YAgP [P-6m2] by DFT-LDA -> cell volume per atom 18.8 Å3/atom
CdZn4S3Te2 [R3m], -1.5% biaxial strain in the (11-20) plane by Stillinger-Weber (force field) -> cell volume per atom 23.8 Å3/atom
trigonal ordered Cd0.625Hg0.375S [P3m1], (0001) plane strained biaxially by -1% by r2SCAN+D3(BJ)-ATM+SOC -> cell volume per atom 25.0 Å3/atom
trigonal Si5Ge [P3m1] by HSE06 hybrid DFT -> cell volume per atom 20.5 Å3/atom
hexagonal Fr3OBr [P63/mmc] by r2SCAN meta-GGA -> cell volume per atom 40.7 Å3/atom
tetragonal ZrIr2Ga [P4/mmm] by LAK -> cell volume per atom 16.3 Å3/atom
rhombohedral lanthanum sesquiselenide (La2Se3) [R-3c] by MACE-MPA-0+D3(BJ) (machine-learned potential) -> cell volume per atom 32.4 Å3/atom
TaNb3Ni2 [Amm2], -2.4% biaxial strain in the (100) plane by HISS -> cell volume per atom 15.1 Å3/atom
tetragonal ordered CuGa0.5Al0.5S2 [I-4] by r2SCAN meta-GGA -> cell volume per atom 18.5 Å3/atom
Y2In [P63/mmc], +1.2% uniaxial strain along [1-100] by r2SCAN meta-GGA -> cell volume per atom 28.5 Å3/atom; vs measured: unstrained Y2In (P63/mmc): volume = 28.26 Å³/atom (diffraction)
triclinic Na2AsPS4 [P1], +1% [001] uniaxial strain by DFT (PBEsol) -> cell volume per atom 22.7 Å3/atom
rhombohedral Sr3CuAg2As3 [R32], under 4 GPa by HSE06 hybrid DFT -> cell volume per atom 23.0 Å3/atom
tetragonal AgCuIn2Se4 [I-42m] by DFT-LDA -> cell volume per atom 25.1 Å3/atom
tetragonal AgLu2AsSe2 [I-4m2] by optB88-vdW -> cell volume per atom 30.5 Å3/atom
cubic NiAlSb [F-43m] by DFT (PBEsol) -> cell volume per atom 17.1 Å3/atom
orthorhombic magnesium peroxide (MgO2) [Cmcm] by MACE-MPA-0+D3(BJ) (machine-learned potential) -> cell volume per atom 10.4 Å3/atom
orthorhombic SrIrIn2 [Cmcm] by r2SCAN+rVV10 -> cell volume per atom 23.8 Å3/atom
hexagonal ordered Ti2CS0.5Se0.5 [P-6m2] by vdW-DF2 -> cell volume per atom 13.9 Å3/atom
rhombohedral CoNi [R-3m] by r2SCAN meta-GGA -> cell volume per atom 10.6 Å3/atom
NbCuNi6 [Cmmm] by r2SCAN meta-GGA -> cell volume per atom 11.4 Å3/atom
rhombohedral Pb4CdSTe4 [R-3m], +2% [1-100] uniaxial strain by r2SCAN+rVV10 -> cell volume per atom 31.3 Å3/atom
tetragonal Ba2IrZnN [P4/mmm], +1% [110] uniaxial strain by MACE-MPA-0 (machine-learned potential) -> cell volume per atom 26.9 Å3/atom
cubic BaSrIrNiO6 [F-43m] by HSE06 hybrid DFT -> cell volume per atom 12.6 Å3/atom
PtPd4Bi [C2/m] by r2SCAN meta-GGA -> cell volume per atom 16.4 Å3/atom